Compound; Symmetry; lab value; Theory; Remark; Result
BFe₁₄Y₂; P4₂/mnm, no. 136; saturation moment per atom = 1.79 μB (tetragonal R2Fe14B, 77 K); HSE06+D3; -; magnetic moment 2.11 μB per atom
rutile-type F₂Ni; -; -; revPBE+D3; "D3 may have made this false; in its own antiferromagnetic order"; magnetic moment 0.00 μB per atom
L21 GaMn₂V; -; ordered moment = -1.28 μB (for Mn, 295 K, neutron diffraction at room temperature), ordered moment = 0.71 μB (for V, 295 K, neutron diffraction at room temperature); r2SCAN+D3; -; "spin moment of Mn 3.31 μB; spin moment of V 1.95 μB"
Li₃N; P6/mmm, no. 191; a = 3.651, c = 3.872 Å (alpha, hexagonal, 300 K, powder XRD); vdW-DF2; -; "lattice constant a 3.648 Å; lattice constant c 3.876 Å"
Cu₂La; P6/mmm, no. 191; -; r2SCAN meta-GGA; -; formation energy -0.20 eV per atom
Cr2N; P-31m; volume = 9.97 Å³/atom (diffraction); PBE+U; -; volume 12.2 Å³ per atom
α-MoSi2; I4/mmm; volume = 13.42 Å³/atom (diffraction); r2SCAN+D3; -; volume 13.2 Å³ per atom
pyrophanite (MnO₃Ti); R3̄, no. 148; -; optB88-vdW; in its own antiferromagnetic order; magnetic moment 0.00 μB per atom
3C-CSi; F4̄3m, no. 216; electronic permittivity = 6.52 (3C, 300 K); DFT (PBE); -; electronic permittivity 7.00
scheelite-type O₄SrW; -; -; DFT (PBE); the highest of several in any direction; LO phonon at Γ 872 cm⁻¹
BaEu2ZnO5; Pnma; volume = 14.48 Å³/atom (diffraction); r2SCANh; -; volume 14.4 Å³ per atom
N₂O₆Sr; Pa3̄, no. 205; C44 = 14.32 GPa (single crystal); DFT-LDA; -; "elastic constant C33 59.5 GPa; elastic constant C44 24.2 GPa; elastic constant C66 24.2 GPa"